Computed values

compound & symmetry & case & method & remark & result & experiment \\
\hline
IrAgRb$_{2}$F$_{6}$ & Fm$\bar{3}$m & - & DFT (PBEsol) & - & computed minimum direct energy gap 1.321 eV & - \\
Co$_{4}$Fe$_{3}$Ge & P4/mmm & - & DFT (r2SCAN) & - & unit-cell parameter a 4.027 Å; cell parameter along the c axis 5.705 Å; D$_{calc}$ 8.541 g/cm³; ⟨d$_{NN}$⟩ 2.460 Å; shortest bond length from Fe to its first coordination sphere 2.453 Å; largest Fe–ligand distance in the first coordination shell 2.482 Å & - \\
Ba$_{2}$GeO$_{4}$ & I4/mmm & - & PET-OMAD-S (machine-learned potential) & - & mean phonon thermal conductivity κ$_{ph}$ at a temperature of 300 K 5.290 W m⁻¹ K⁻¹; κ$_{L}$ perpendicular to c at 300 K 6.196 W m⁻¹ K⁻¹; c-axis component of the lattice thermal conductivity tensor at 300 K 3.477 W m⁻¹ K⁻¹; Tr(κ$_{L}$)/3 at 300 K with zero isotopic mass variance 5.307 W m⁻¹ K⁻¹ & - \\
SnAu$_{2}$Ag$_{2}$ & Cm & - & DFT (PBEsol) & - & ΔH$_{f}$ -0.08 eV/atom & - \\
Al5N2P3 & R3m & - & DFT (PBEsol) & - & mean atomic volume 16.1 Å^3/atom & - \\
Ag$_{2}$AsPN$_{4}$ & I$\bar{4}$ & - & DFT (r2SCAN) & - & static dielectric constant 11.6 & - \\
RbScZnBr3Cl3 & P1 & - & r2SCAN+rVV10 & doubtful & electron band mass 1.73 m₀ & - \\
Sn$_{4}$AgZn$_{3}$Sc$_{4}$ & Imm2 & - & hybrid DFT (HSE06) & - & mean atomic volume 20.3 Å^3/atom & - \\
PbNa$_{2}$GeS$_{4}$ & I$\bar{4}$2m & - & r2SCAN+rVV10+SOC & - & electron band mass 1.40 m₀ & - \\
In$_{3}$CuN$_{2}$S$_{2}$ & P$\bar{4}$m2 & - & hybrid DFT (HSE06) & - & computed electronic band gap 0.21 eV & - \\
PtPd3Ge2Si2 & Amm2 & - & DFT (PBEsol) & - & wavenumber of the lowest-lying optical phonon at the Brillouin zone centre (negative if imaginary) 87.49 cm⁻¹; electron-phonon coupling parameter 0.245; electron mean free path λ (300 K) 15.47 nm & - \\
Pb$_{3}$Cd$_{2}$S$_{3}$Se$_{2}$ & Imm2 & on the lattice of Cd2Hg3S3Se2 & PET-OMAD-S (machine-learned potential) & - & wavenumber of the lowest-lying optical phonon at the Brillouin zone centre (negative if imaginary) -78.79 cm⁻¹ & - \\
V$_{4}$N$_{2}$AsSb & P$\bar{6}$m2 & - & hybrid DFT (HSE06) & - & ΔH$_{f}$ -0.69 eV/atom & - \\
Mg3BN3 & P4/mmm & +2% uniaxial strain along [001] & hybrid DFT (HSE06) & - & computed minimum direct energy gap 1.693 eV & - \\
Zn$_{3}$Pb$_{3}$Se$_{5}$Te & P3m1 & - & DFT (r2SCAN) & - & D$_{calc}$ 6.000 g/cm³; ⟨d$_{NN}$⟩ 2.632 Å; unit-cell parameter a 4.169 Å; cell parameter along the c axis 24.65 Å; mean Pb-site bond distance (CN = 4) 2.971 Å & - \\
Ga$_{2}$AlZn$_{3}$Y$_{6}$ & Immm & - & hybrid DFT (HSE06) & - & computed electronic band gap 0.00 eV & - \\
Cu3Au-type Pt$_{3}$Mn & - & +1.6% biaxial strain in the (110) plane, other dimensions held & HLE17 & - & average DOS within approximately ±0.2 eV of the Fermi level 0.883 states/eV per atom; avg. Fermi velocity v$_{F}$ 3.977 10⁵ m/s; spin polarisation of the electronic states near the Fermi level -14.12 %; maximum spin magnetic moment on a single atom 4.350 μB & unstrained Pt3Mn (Cu3Au type, Pm-3m): ordered moment 3.6 μB (for Mn, 77 K, neutron diffraction and magnetization) \\
AuY & Cmcm & - & DFT (PBEsol) & - & average DOS within approximately ±0.2 eV of the Fermi level 0.710 states/eV per atom; avg. Fermi velocity v$_{F}$ 3.673 10⁵ m/s & - \\
ZrRuRhZn & Pmmm & - & hybrid DFT (HSE06) & - & average DOS within approximately ±0.2 eV of the Fermi level 0.350 states/eV per atom; avg. Fermi velocity v$_{F}$ 5.777 10⁵ m/s & - \\
W$_{3}$Nb$_{2}$Ta & P4/mmm & - & DFT (PBEsol) & - & computed electronic band gap 0.00 eV & - \\
IrTi & Cmmm & - & DFT (PBEsol) & - & isotropic aggregate V$_{P}$ 5.097 km s⁻¹; transverse acoustic velocity v$_{T}$ in polycrystalline form 2.444 km s⁻¹; elastic-constant Debye temperature T$_{D}$ 335.0 K & - \\
Ti2VAu & P42/mmc & - & HISS & - & mean atomic volume 15.5 Å^3/atom & - \\
A15 Nb3Sn & Pm-3n & +2% uniaxial strain along [111] & hybrid DFT (HSE06) & - & mean atomic volume 18.5 Å^3/atom & unstrained Nb3Sn (Pm-3n): volume 18.49 Å³/atom (diffraction) \\
BaSrCa3O5 & Cm & - & DFT (r2SCAN) & - & ω$_{max}$(Γ) of the simulation cell 470.4 cm⁻¹; alloy formation enthalpy from the C2/m parent compounds BaSr$_{4}$O$_{5}$ and BaCa$_{4}$O$_{5}$ 11.64 meV per atom & - \\
Y2CN2O2 & P-3m1 & +4.5% shear strain between [11-20] and [1-100] & r2SCAN0 & - & computed electronic band gap 6.06 eV & - \\
InLi$_{2}$RbBr$_{5}$Cl & P1 & at 2 GPa & DFT (r2SCAN) & - & mean atomic volume 28.7 Å^3/atom & - \\
SiC & Cmmm & - & DFT (LDA) & doubtful: the k-mesh, or the interpolation on it, may be too coarse; without LO-TO splitting & highest phonon wavenumber at q = 0 (without LO–TO splitting) 1455 cm⁻¹ & SiC (3-layer polytype, F-43m): highest zone-centre phonon 795 cm⁻¹ (Raman) \\
Ba2ZrTiSe6 & Fm-3m & - & DFT (PBEsol) & - & wavenumber of the lowest-lying optical phonon at the Brillouin zone centre (negative if imaginary) -59.21 cm⁻¹ & - \\
NaOsF6 & R-3m & - & hybrid DFT (HSE06) & - & total magnetic moment per atom 0.38 μB/atom & - \\
PtBa$_{3}$O$_{4}$ & I4/mmm & -1% biaxial strain in the (001) plane & DFT (PBEsol) & without LO-TO splitting & highest phonon wavenumber at q = 0 (without LO–TO splitting) 654 cm⁻¹ & - \\
InZnRh$_{2}$ & P4/mmm & on the lattice of Rh2ZnAl & HSE12s & - & average DOS within approximately ±0.2 eV of the Fermi level 0.222 states/eV per atom; avg. Fermi velocity v$_{F}$ 8.755 10⁵ m/s & - \\
HfO2 & P42/nmc & -1% uniaxial strain along [110] & hybrid DFT (HSE06) & - & computed electronic band gap 6.32 eV & unstrained HfO2 (phase not stated): band gap 5.5 eV (bulk) \\